Simulation summary

vdW-DF3-opt1 run on Al2InGaN4 [I-4, tetragonal] finished: ΔE_mix vs. I-42m In3GaN4 and I-42m Al3GaN4 = 17.63 meV/atom
r2SCAN+rVV10 run on GeS [P63mc], sheet, 1 layer (remark: doubtful) finished: valence band maximum below the vacuum level = 6.73 eV; vs experiment: GeS (orthorhombic (GeS-type, Pnma)): ionisation energy = 5.7 eV (photoemission)
r2SCAN+SOC run on LaAuGa2 [R-3m, rhombohedral], neutral lanthanum vacancy, 32-atom supercell finished: density of electronic states g(E) within roughly 0.4 eV on either side of the Fermi level = 0.465 states/eV per atom
PET-OMat-S (machine-learned potential) run on MgScHf [P4/nmm, tetragonal] (remark: without LO-TO splitting) finished: maximum zone-center phonon frequency (no LO-TO splitting) = 247 cm-1
DFT-PBEsol run on La2Ni3ZnSi4 [C222, orthorhombic], cobalt on the nickel site (5-fold site), 1 out of 9 finished: energy of substitution = 0.27 eV
DFT-PBEsol run on Be2HgZn3S6 [C2, monoclinic], (100) surface, 16.7-Å-thick slab finished: valence band maximum below the vacuum level = 5.95 eV
DD-RSH-CAM run on MgZnO2 [Pmm2, orthorhombic], silver on the zinc site (site 2 of 3), 1 out of 8 (remark: doubtful: the k-mesh, or the interpolation on it, may be too coarse) finished: calculated gap between the highest occupied and lowest unoccupied levels = 0.993 eV
HISS run on Sr2GeO4 (strontium orthogermanate) [Fddd, orthorhombic], (010) surface, 5.2-Å-thick slab finished: calculated minimum direct energy gap = 5.087 eV
DFT-r2SCAN run on Si4CGe3 [P3m1, trigonal], (11-20) surface, 9.2-Å-thick slab finished: valence band maximum below the vacuum level = 4.98 eV
HSE06+D3(BJ) run on HfTi2Te6 [P-31m, trigonal], nanosheet, number of layers: 4 (remark: doubtful) finished: work function φ = 4.79 eV
DFT-PBEsol run on MgCdZnO3 [P-4m2, tetragonal], neutral zinc-on-magnesium antisite defect, 48-atom supercell, elemental reference states finished: defect formation enthalpy ΔHf = 2.37 eV
vdW-DF3-opt1 run on K2SiP2 [Ibam, orthorhombic] finished: mean atomic volume = 26.2 Å³/atom